Computed values

When Ba2Zr7O16 in R-3, rhombohedral is calculated with r2SCAN (remark: without LO-TO splitting), the maximum zone-center phonon frequency (no LO-TO splitting) is 758 cm⁻¹.

When As2S3 in Pnma, orthorhombic is calculated with r2SCAN+rVV10 (remark: has imaginary modes; without LO-TO splitting), the maximum zone-center phonon frequency (no LO-TO splitting) is 401 cm⁻¹.

We ran r2SCAN+rVV10 on pharmacolite (CaHAsO4·2H2O) (remark: without LO-TO splitting) and found that its maximum zone-center phonon frequency (no LO-TO splitting) is 3576 cm⁻¹.

When Cu6Fe2SnS8 in P-4m2, tetragonal is calculated with r2SCAN (remark: without LO-TO splitting), the maximum zone-center phonon frequency (no LO-TO splitting) is 374 cm⁻¹.

We ran r2SCAN on HfTiN2 in P4/mmm, tetragonal (remark: without LO-TO splitting) and found that its maximum zone-center phonon frequency (no LO-TO splitting) is 563 cm⁻¹.

We ran r2SCAN on Sc2Pd3Cu in P-3m1, trigonal (remark: without LO-TO splitting) and found that its maximum zone-center phonon frequency (no LO-TO splitting) is 247 cm⁻¹.

When C12H8CdN10S2 in Aea2, orthorhombic is calculated with r2SCAN+rVV10 (remark: without LO-TO splitting), the maximum zone-center phonon frequency (no LO-TO splitting) is 3261 cm⁻¹.

When BiScV2O8 in P-3m1, trigonal is calculated with r2SCAN (remark: has imaginary modes; without LO-TO splitting), the maximum zone-center phonon frequency (no LO-TO splitting) is 984 cm⁻¹.

When GdBi2AuO6 in P2/m, monoclinic is calculated with r2SCAN (remark: without LO-TO splitting), the maximum zone-center phonon frequency (no LO-TO splitting) is 611 cm⁻¹.

When La3CuO6 in Cmc21 is calculated with r2SCAN (remark: without LO-TO splitting), the maximum zone-center phonon frequency (no LO-TO splitting) is 557 cm⁻¹.

We ran r2SCAN on BaLa2MgO5 in Immm, orthorhombic (remark: without LO-TO splitting) and found that its maximum zone-center phonon frequency (no LO-TO splitting) is 698 cm⁻¹.

When LT-ZrMo2O8 is calculated with r2SCAN (remark: without LO-TO splitting), the maximum zone-center phonon frequency (no LO-TO splitting) is 1015 cm⁻¹.

We ran r2SCAN on In3S4 in Fd-3m, cubic (remark: without LO-TO splitting) and found that its maximum zone-center phonon frequency (no LO-TO splitting) is 292 cm⁻¹.

When MoRu3 in P-6m2, hexagonal is calculated with r2SCAN (remark: without LO-TO splitting), the maximum zone-center phonon frequency (no LO-TO splitting) is 227 cm⁻¹.

We ran r2SCAN on double perovskite La2ZnTiO6 (remark: without LO-TO splitting) and found that its maximum zone-center phonon frequency (no LO-TO splitting) is 700 cm⁻¹.

When Ba2LaFeO6 in Fm-3m, cubic is calculated with r2SCAN+U (remark: without LO-TO splitting), the maximum zone-center phonon frequency (no LO-TO splitting) is 674 cm⁻¹.

When Mg2HfTiN4 in P2/m, monoclinic is calculated with r2SCAN (remark: has imaginary modes; without LO-TO splitting), the maximum zone-center phonon frequency (no LO-TO splitting) is 711 cm⁻¹.

In experiments on In2Se3 (3-layer polytype, R3m), the highest zone-centre phonon is 250 cm⁻¹ (295 K, micro-Raman). We ran r2SCAN+rVV10 on In2Se3 in C2/m, monoclinic (remark: without LO-TO splitting) and found that its maximum zone-center phonon frequency (no LO-TO splitting) is 213 cm⁻¹.

When Cs2PdH4 in P42/mnm, tetragonal is calculated with r2SCAN+rVV10 (remark: without LO-TO splitting), the maximum zone-center phonon frequency (no LO-TO splitting) is 1868 cm⁻¹.

When NaBa3RuO6 in R-3c is calculated with r2SCAN (remark: without LO-TO splitting), the maximum zone-center phonon frequency (no LO-TO splitting) is 622 cm⁻¹.

When Ba2Cu5F14 in C2/c, monoclinic is calculated with r2SCAN (remark: has imaginary modes; without LO-TO splitting), the maximum zone-center phonon frequency (no LO-TO splitting) is 551 cm⁻¹.

We ran r2SCAN+rVV10 on SrZrSe3 in Pnma, orthorhombic (remark: without LO-TO splitting) and found that its maximum zone-center phonon frequency (no LO-TO splitting) is 271 cm⁻¹.

When NaTb(SO4)2·H2O in P3121, trigonal is calculated with r2SCAN (remark: has imaginary modes; without LO-TO splitting), the maximum zone-center phonon frequency (no LO-TO splitting) is 3802 cm⁻¹.

When CaZn2Ti2O7 in Imm2 is calculated with r2SCAN (remark: without LO-TO splitting), the maximum zone-center phonon frequency (no LO-TO splitting) is 754 cm⁻¹.